Computed values

C40H60N2O6 (P-1, triclinic), at p = 1 GPa; rVV10; volume 7.4 Å³ per atom [experiment: C40H60N2O6 (P-1) at ambient pressure: volume = 8.25 Å³/atom (120 K, diffraction)]
Ca4 O5 Zn1 (I4, tetragonal), biaxially strained by +1% in the (001) plane; HSE06; volume 13.3 Å³ per atom